Simulation summary

epsilon-FeSi [P213] | BEEF-vdW | lattice constant a 4.447 Å [experiment: a = 4.489 Å (cubic)]
B2 ScRh [Pm-3m] | DFT-PBE | lattice constant a 3.229 Å [experiment: a = 3.206 Å (CsCl type)]
KV2O4(IO3)3 [Ima2] | DFT (LDA) | lattice constant a 13.653 Å | lattice constant b 9.914 Å | lattice constant c 7.644 Å [experiment: a = 14.136, b = 10.201, c = 8.064 Å (293 K, diffraction, on the paper's own axes)]
diopside (calcium magnesium disilicate) | r²SCAN+rVV10 | lattice constant a 9.723 Å | lattice constant b 8.865 Å | lattice constant c 5.239 Å | cell angle β 105.76 degrees [experiment: a = 9.747, b = 8.932, c = 5.249 Å (powder XRD, on the paper's own axes)]